| Formula | Space group | System | Functional | Remark | Atomic volume [Å^3/atom] | experiment |
|---|---|---|---|---|---|---|
| Ti2Nb3Ni5 | P4/mmm | - | r²SCAN+rVV10 | - | 13.7 | - |
| Se | C222_1 | -0.5% uniaxial deformation along [100] | PET-OMat-S+D3(BJ) (machine-learned potential) | doubtful: it relaxed to a cell whose proportions differ from the given one's by over 8% | 27.3 | unstrained Se (P21/c): volume = 29.25 Å³/atom (150 K, diffraction) |